* simple cubic P: rVV10 average volume per atom 15.3 Å³/atom [observed: P (Cmce): volume = 19.03 Å³/atom (293 K, diffraction)]
* oxammite (C₂H₁₀N₂O₅), (100) plane strained biaxially by +0.8%: r2SCAN+D3(BJ) m_e* 1.79 m_0